Calculated properties

With vdW-DF2, we obtain for Au a bulk modulus K of 95 GPa. Experimentally, Au (Fm-3m) has a bulk modulus of 180 GPa (fcc). Calculations on orthorhombic NiS₃ (Pmmm) with PET-OMat-S (machine-learned potential) yield a bulk modulus K of 111 GPa. With DFT (PBEsol), we obtain for cubic VNiAs (F4̄3m) (on the lattice of VNiSb) a bulk modulus K of 72 GPa. Calculations on rhombohedral InP (R3̄m) with PBE+D3(BJ) yield a bulk modulus K of 58 GPa. Experiment gives InP (F-43m) a bulk modulus of 72.7 GPa. Calculations on hexagonal TlBiS₂ (P6₃/mmc) (on the lattice of TlInS2) with DFT (PBEsol) yield a bulk modulus K of 71 GPa. When TlBiS2 (R-3m) is measured, the bulk modulus is 37.65 GPa (powder, equation of state under pressure). With PET-OMAD-S (machine-learned potential), we obtain for MgZnSn2O6 (R3) a bulk modulus K of 152 GPa. With PET-MAD-S 1.6 (machine-learned potential), we obtain for TiN a bulk modulus K of 252 GPa. Experimentally, it has a bulk modulus of 325 GPa (cubic). Calculations on cubic ordered Cd₀.₂₅Zn₀.₇₅S (P4̄3m) (on the lattice of CdZn3Se4) with DFT (PBEsol) yield a bulk modulus K of 36 GPa. Calculations on cubic Cr (Im3̄m) with DFT (PBE) (remark: doubtful) yield a bulk modulus K of 262 GPa. Experiment gives Cr (Im-3m) a bulk modulus of 161.87 GPa (cubic, 298 K). Calculations on rock-salt BaO with PET-OMAD-S (machine-learned potential) yield a bulk modulus K of 73 GPa. When BaO (Fm-3m) is measured, the bulk modulus is 66.2 GPa (6-coordinated). With optB88-vdW, we obtain for rock-salt ZrN (Fm3̄m) a bulk modulus K of 243 GPa. In experiments on it, the bulk modulus is 216 GPa (single crystal, from measured single-crystal elastic constants). With PET-OMAD-S (machine-learned potential), we obtain for monoclinic CSi₂N₄ (P2₁/m) a bulk modulus K of 261 GPa.